Simulation summary

Li7AsO2 [Fd-3m]
functional: r²SCAN
volume per atom: 10.8 Å3/atom

triclinic AuPdGd2Se5 [P-1]
functional: r2SCAN+rVV10
ΔH_f: -1.26 eV per atom

Cs3Hg2SnBi [P21/m], (30-4) surface
functional: r²SCAN
surface formation energy: 0.17 J/m²

BaRh2Ge2As4 [P21]
functional: r²SCAN
net magnetic moment μ: 0.00 μB/atom

Li2Y2Ge2Mo9O24 [P3m1]
functional: HSE06
theoretical E_gap: 0.00 eV

trigonal IrSc2O6 [P-31m]
functional: r2SCANh
theoretical minimum direct energy gap: 1.03 eV
density: 6.29 g/cm³
energy above the convex hull of competing phases: 173 meV/atom

hexagonal Fe9P [P63/mmc]
functional: r²SCAN
volume per atom: 11.7 Å3/atom

pyrochlore Mn2Sb2O7
functional: r2SCAN+U
theoretical minimum direct energy gap: 0.92 eV

orthorhombic CoMn6Ge [Amm2], (011) facet
functional: r²SCAN
surface formation energy: 1.54 J/m²

SrZrO3 [P21/c]
functional: DD-r2SCANH with spin-orbit coupling
theoretical E_gap: 6.99 eV

orthorhombic HfBaSe3 [Pnma]
functional: an optimally tuned hybrid (PBE-based, with a spin-orbit correction)
theoretical E_g^dir − E_g (optimally tuned hybrid): 0.00 eV

tetragonal BaSi2 [P42/nmc]
functional: LAK
theoretical minimum direct energy gap: 1.94 eV
theoretical E_g^SOC: 1.84 eV
measured: BaSi2 (Pnma): smallest direct gap = 1.39 eV (film, 500 nm, 295 K, direct absorption edge from photocurrent spectrum), band gap = 1.24 eV (diffuse reflectance)

rhombohedral Ru3O8 [R3]
functional: r²SCAN
volume per atom: 10.8 Å3/atom

orthorhombic W2TiB4 [Immm]
functional: r²SCAN
modulus of elasticity in shear: 234 GPa
Young's modulus E: 566 GPa

monoclinic CoTlF5 [C2/c]
functional: r2SCAN+U
theoretical E_gap: 1.16 eV

Co3Cu3H2 [P-3m1]
functional: r²SCAN
modulus of elasticity in shear: 74 GPa
Young's modulus E: 194 GPa

Li9Al13Cr6O30 [P-1]
functional: r2SCAN+U
theoretical E_gap: 0.00 eV

rhombohedral AlCuLa2O6 [R-3]
functional: r2SCAN+U
B_0: 182 GPa

orthorhombic Mn3SiO8 [Pmc21]
functional: r2SCAN+U
volume per atom: 9.6 Å3/atom

monoclinic AlInNi2O5 [C2/m]
functional: r2SCAN+U
energy above the convex hull of competing phases: 50 meV/atom

monoclinic NbPdO4 [P2/c]
functional: r²SCAN
density: 6.22 g/cm³
energy above the convex hull of competing phases: 54 meV/atom
E_coh: 5.49 eV per atom
N(E_F): 0.06 per eV per atom

orthorhombic WZrNiN4 [Pnma]
functional: r²SCAN
volume per atom: 11.9 Å3/atom

Mg4Mo2O9 [C2/c]
functional: r2SCAN+U
spin-spiral energy gain over the lowest collinear state: 0.0 meV per magnetic atom
deviation from collinearity of the nearest mutually rotated spins in the spin spiral: 0.00 degrees
spin-spiral rotation angle per unit length: 0 ° per nm

monoclinic V3MgO9 [C2/c]
functional: r²SCAN
ΔH_f: -2.39 eV per atom